Task: estimate the r2SCAN result for Ba3NbSb5 in P63/mcm.
Answer: density 6.22 g/cm³, energy above competing phases 94 meV/atom, cohesive energy 3.66 eV/atom and states at Fermi level 0.87 per eV per atom

In experiments on NbS2 (phase not stated), the formation enthalpy is -356 kJ/mol (298.15 K).
Q: What does r2SCAN give for 1T-NbS2 in P-3m1?
A: The formation energy is -1.17 eV per atom.

Task: estimate the r²SCAN+D4 result for (SCl2)(POCl3) in P-1.
Answer: density 2.07 g/cm³

Q: What does AFQMC on cohesion (with the RPA's size correction) give for CaGaO2Cl in C2/m?
A: The cohesive energy by AFQMC is 4.89 eV per atom and the share of the cohesive energy that comes from correlation is 32 %.

Task: estimate the r²SCAN+U result for FePdSn2O6 in Cmmm.
Answer: density 6.79 g/cm³ and energy above competing phases 125 meV/atom

Q: What does r2SCAN give for BiBO3 (bismuth orthoborate) in R-3c?
A: The net magnetic moment is 0.00 μB per atom.

In experiments on LuTaO4 (P2/c), the volume is 11.92 Å³/atom (diffraction).
Q: What does r²SCAN+rVV10 give for LuTaO4 (lutetium orthotantalate) in I41/a?
A: The volume is 11.7 Å³ per atom.

Q: What does r2SCAN give for Nd2CuO4 (neodymium copper oxide) in Cmce?
A: The shear modulus is 65 GPa and the Young's modulus is 169 GPa.

Q: What does PBE give for NdRe2B2 in Fddd (remark: 4f moments left out)?
A: The net magnetic moment is 0.00 μB per atom.

Task: estimate the HSE06 result for Ag2Te4IBr in C2.
Answer: calculated band gap 1.50 eV

Q: What does r²SCAN+rVV10 give for TiTa3S8 in R3m?
A: The density is 5.97 g/cm³, the energy above competing phases is 54 meV/atom, the cohesive energy is 5.78 eV/atom and the states at Fermi level is 0.36 per eV per atom.

Task: estimate the r2SCAN result for Ti2ZnIn in Fm-3m.
Answer: density 6.63 g/cm³, energy above competing phases 142 meV/atom, cohesive energy 3.44 eV/atom and states at Fermi level 0.58 per eV per atom

Q: What does r2SCAN give for LaSbS in P4/nmm?
A: The calculated band gap is 0.00 eV.

Q: What does a fit to the RPA's screening (on r²SCAN's bands) give for MgZn2S3 in Imm2?
A: The inverse range of the screening is 1.25 Å⁻¹.

As measured, Lu2Ti2O7 (Fd-3m) has a density of 7290 kg/m³.
Task: estimate the HSE06 result for pyrochlore Lu2Ti2O7 in Fd-3m.
Answer: calculated least direct gap 4.47 eV, density 7.42 g/cm³ and energy above competing phases 21 meV/atom

Task: estimate the r²SCAN+rVV10 result for Ag3PS4 (silver orthothiophosphate) in Pmn21.
Answer: density 4.80 g/cm³ and cohesive energy 3.42 eV/atom

Q: What does r2SCAN give for ReTc2C in P-6m2?
A: The bulk modulus is 372 GPa.

Q: What does r2SCAN give for Na3Cr4O8 in R-3m (remark: the magnetic order is undecided)?
A: The largest atomic moment is 2.38 μB, the magnetisation is 0.36 T, the size of the spin polarisation at Fermi level is 100 % and the lead of parallel spins over the best other order is -5 meV per magnetic atom.

In experiments on Zr2Al3C4 (P63mc), the density is 4.73 g/cm³ (ceramic).
Q: What does r2SCAN give for Zr2Al3C4 in P3m1?
A: The density is 4.77 g/cm³, the cohesive energy is 6.42 eV/atom and the states at Fermi level is 0.11 per eV per atom.

Q: What does r²SCAN+rVV10 give for TlInP2S6 in P-31c?
A: The density is 3.95 g/cm³, the energy above competing phases is 43 meV/atom and the cohesive energy is 3.50 eV/atom.

Task: estimate the r2SCAN result for LaSnSb4 in P21/m.
Answer: formation energy -0.50 eV per atom

Task: estimate the PBE result for NaRhPtB2 in Fdd2.
Answer: density 7.88 g/cm³, energy above competing phases -6 meV/atom, cohesive energy 5.30 eV/atom and states at Fermi level 0.07 per eV per atom

Task: estimate the r2SCAN result for CaW2O7 in Cmc21.
Answer: density 6.91 g/cm³, energy above competing phases 147 meV/atom and cohesive energy 6.29 eV/atom

Q: What does r2SCAN give for K2CdAu2(CN)6 in C2/m?
A: The volume is 20.1 Å³ per atom.